{"compound": "La₉Al₃N₂", "space_group": "P3̄m1, trigonal", "system": "Cd_Al (site 2 of 2), substituted fraction x = 1/6", "method": "MACE-MPA-0 (machine-learned potential)", "ΔE_sub [eV]": 0.2}
{"compound": "Sr₂IrO₄ (distrontium iridium tetroxide)", "space_group": "I4/mmm, tetragonal", "method": "HISS", "maximum local spin moment [μ_B]": 0.583, "experiment": "Sr2IrO4 (tetragonal layered perovskite, I41/acd): ordered moment 0.36 μB (single crystal, for Ir, single-crystal neutron scattering)"}
{"compound": "Ti₁₁PbAu₄", "space_group": "Immm, orthorhombic", "system": "pair in the close arrangement", "method": "PET-OMat-S (machine-learned potential)", "E(pair) − E(isolated defects) [eV]": 0.453}
{"compound": "delta-phase Y₄Zr₃O₁₂", "system": "(0001)-oriented surface, film 8.8 angstroms in thickness", "method": "HSE06 hybrid DFT", "electron affinity (EA) [eV]": 1.6}
{"compound": "La₁₂Y₃Sc", "space_group": "P4/mmm, tetragonal", "system": "neutral V_La (site 3 of 5), 32-atom supercell, referenced to the pure elements", "method": "PET-MAD-S 1.6 (machine-learned potential)", "remark": "doubtful: it relaxed to a cell whose proportions differ from the given one's by over 8%", "E_f [eV]": 1.3}
{"compound": "BaSrZnP₂", "space_group": "Cmc2₁, orthorhombic", "method": "BLYP", "calculated direct gap E_g,dir [eV]": 0.864}
{"compound": "TlSe-type InGaTe₂", "system": "(100)-oriented surface, film 4.1 angstroms in thickness", "method": "r2SCAN meta-GGA", "γ_surf [J m⁻²]": 0.2}
{"compound": "Al2O3", "space_group": "Pbcn", "system": "P substituting for Al, 1 in 16", "method": "HSE06 hybrid DFT", "ΔE_sub [eV]": 6.5}
{"compound": "W₃S₄Te₂", "space_group": "Cm, monoclinic", "method": "HSE06+D3(BJ)", "calculated largest gap near E_F [eV]": 1.302, "calculated ε(lowest unoccupied) − ε(highest occupied) [eV]": 1.302}
{"compound": "In₃Bi₃Se₈", "space_group": "R3̄m, rhombohedral", "system": "Te_Bi, substituted fraction x = 1/6", "method": "r2SCAN+SOC", "remark": "doubtful: it includes the strain energy of another functional's geometry", "ΔE_sub [eV]": 1.3}
{"compound": "14H-PbI2", "space_group": "P3m1", "system": "sheet, 4 layers", "method": "HISS", "ionization energy [eV]": 7.0}
{"compound": "La₄Cu₂O", "space_group": "I4/mmm, tetragonal", "system": "neutral V_La (next to 1 Cu and 1 O), supercell of 35 atoms", "method": "BEEF-vdW", "DOS near E_F (about ±0.4 eV) [states/eV per atom]": 0.935}
{"compound": "Sc₂Zr₃TiNb₂C₈", "space_group": "C2/m, monoclinic", "method": "DFT (PBEsol)", "ΔE_f [eV/atom]": -0.8}
{"compound": "La5Se4S", "space_group": "I4/mmm", "method": "DFT (PBEsol)", "remark": "without LO-TO splitting", "highest phonon wavenumber at q = 0 (without LO–TO splitting) [cm^-1]": 263}
{"compound": "In2GaAl2B3P8", "space_group": "P222", "method": "r2SCAN meta-GGA", "hole eff. mass (directional harmonic avg.) [m0]": 0.270, "energy of mixing ΔE_mix (reference states: Ga₃Al₂B₃P₈ and In₃Al₂B₃P₈, both in space group P222) [meV/atom]": 12.81}
{"compound": "La4RuAu", "space_group": "C2/c", "method": "r2SCAN meta-GGA", "V/N [Å³/atom]": 30}
{"compound": "Ca₂AgCu₃Sn₄", "space_group": "C222, orthorhombic", "system": "Y_Ca, substituted fraction x = 1/6", "method": "SevenNet-0 (machine-learned potential)", "ΔE_sub [eV]": -0.3}
{"compound": "NaMgCuF₆", "space_group": "P312, trigonal", "method": "DFT (PBEsol)", "calculated energy band gap [eV]": 1.1}
{"compound": "PdNiGe", "space_group": "P6̄2m, hexagonal", "method": "DFT (PBEsol)", "V/N [Å³/atom]": 13}
{"compound": "FeCo₅", "space_group": "Cmmm, orthorhombic", "system": "(010)-oriented surface, film 15.8 angstroms in thickness", "method": "r2SCAN meta-GGA", "γ_surf [J m⁻²]": 2.6}
{"compound": "double perovskite Ba₂MoNiO₆", "space_group": "Fm3̄m, cubic", "system": "neutral Ni_Mo, supercell of 40 atoms", "method": "r2SCAN meta-GGA", "remark": "not the ground state; doubtful: the moment doesn't fit the electron count, so bands are partly filled on this k-mesh", "net μ_spin per cell [μ_B]": 9.376, "maximum local spin moment [μ_B]": 1.720}
{"compound": "PdAu₆In₂", "space_group": "C2/m, monoclinic", "system": "(010)-oriented surface, film 6.2 angstroms in thickness", "method": "HSE06 hybrid DFT", "remark": "doubtful: it includes the strain energy of another functional's geometry", "γ_surf [J m⁻²]": 1.0}
{"compound": "CuMnBiSe3", "space_group": "P21/m", "system": "(010) surface, 7.9 Å film", "method": "DFT (PBEsol)", "remark": "not the ground state", "maximum local spin moment [μ_B]": 4.147}
{"compound": "TaMo3S7Se", "space_group": "P3m1", "method": "GFN1-xTB (tight binding)", "DOS near E_F (about ±0.4 eV) [states/eV per atom]": 0.206}
{"compound": "TaMo6", "space_group": "R-3", "system": "Zr substituting for Ta, 1 in 5", "method": "r2SCAN+rVV10+SOC", "remark": "doubtful: it includes the strain energy of another functional's geometry", "ΔE_sub [eV]": 0.6}
{"compound": "HfRuNiSi₂", "space_group": "I4̄m2, tetragonal", "system": "neutral Ru_Hf, supercell of 25 atoms", "method": "r2SCAN meta-GGA", "DOS near E_F (about ±0.4 eV) [states/eV per atom]": 0.473}
{"compound": "SnHgSe₂", "space_group": "R3m, rhombohedral", "system": "two-dimensional crystal, 1L", "method": "r2SCAN+D3(BJ)", "mean distance to the closest neighbouring atom [Å]": 2.674, "out-of-plane distance between the outermost atoms [Å]": 5.066, "length of lattice vector a [Å]": 4.213}
{"compound": "Sb₄Se₃Te₃", "system": "Si_Sb (site 2 of 4) in a sheet, substituted fraction x = 1/8", "method": "DFT (PBEsol)", "remark": "doubtful", "workfunction [eV]": 4.9}
{"compound": "Sr₃Rh₂Zn", "space_group": "R3̄c, rhombohedral", "system": "neutral V_Zn, 24-atom supercell, referenced to the pure elements", "method": "DFT (PBEsol)", "E_f [eV]": 1.3}
{"compound": "zircon-type praseodymium chromate(V)", "system": "(100)-oriented surface, film 3.6 angstroms in thickness", "method": "DFT (PBEsol)", "net spin moment [μB/atom]": 0.5}
{"compound": "SrMgTiPt2", "space_group": "I-4m2", "system": "Cd substituting for Mg, 1 in 5", "method": "r2SCAN meta-GGA", "DOS near E_F (about ±0.4 eV) [states/eV per atom]": 0.838}
{"compound": "Li₂PtH₆ (lithium hexahydridoplatinate(IV))", "space_group": "Fm3̄m, cubic", "method": "HISS", "calculated direct gap E_g,dir [eV]": 6.186}